Simulation summary

Cd₃SSeTe (space group No. 156), ε_biax = +1.5% in the (0001) plane by LDA → atomic volume 28.1 Å³ per atom
TiCa₂SiO₆ (space group No. 123), P4/mmm chemical order, 33% hetero-pairs by PBEsol → atomic volume 10.3 Å³ per atom; vs experiment: TiCa2SiO6 (Fm-3m): volume = 10.17 Å³/atom (diffraction)
hcp zinc metal (space group No. 194) by PET-OMat-S (machine-learned potential) (remark: doubtful: it relaxed to a cell whose proportions differ from the given one's by over 8%) → atomic volume 15.1 Å³ per atom; vs experiment: volume = 15.21 Å³/atom (diffraction)
Ni4N (space group Pm-3m) by PET-OMat-S (machine-learned potential) → atomic volume 10.3 Å³ per atom
Nb₂VGeSi₅ (space group No. 107) by LDA → atomic volume 14.0 Å³ per atom
ε-FeSi-type nickel monosilicide by LDA → atomic volume 10.8 Å³ per atom; vs experiment: NiSi (Pnma): volume = 12.15 Å³/atom (diffraction)
ordered Zr₀.₅Ti₀.₅C (space group No. 166) by PBEsol → atomic volume 11.3 Å³ per atom
Ge₅Si (space group No. 44), [100] axis strained uniaxially by -2% by PBEsol → atomic volume 22.2 Å³ per atom
sodium metatantalate (space group No. 161) by LAK → atomic volume 12.0 Å³ per atom; vs experiment: NaTaO3 (Pnma): volume = 12.54 Å³/atom (diffraction)
hcp lutecium, at 2 GPa by PBEsol → atomic volume 26.6 Å³ per atom; vs experiment: Lu (P63/mmc) at ambient pressure: volume = 29.50 Å³/atom (diffraction)
intermetallic MoAl (space group No. 67) by optB86b-vdW → atomic volume 15.6 Å³ per atom
ZrHfCN (space group No. 160), ε_biax = -1.6% in the (0001) plane by PBEsol → atomic volume 11.8 Å³ per atom
trigonal platinum dibismuthide (space group No. 157) by LDA → atomic volume 25.1 Å³ per atom; vs experiment: PtBi2 (Pa-3): volume = 25.08 Å³/atom (diffraction)
intermetallic AuCuSn₂ (space group No. 164), ε_biax = +3% in the (10-10) plane by revPBE+D3(BJ) → atomic volume 20.9 Å³ per atom
indium germanide InGe (space group No. 119) by MACE-MPA-0 (machine-learned potential) → atomic volume 23.3 Å³ per atom
gallium aluminum nitride Ga₅Al₂N₇ (space group No. 166) by PET-MAD-S 1.6 (machine-learned potential) → atomic volume 9.1 Å³ per atom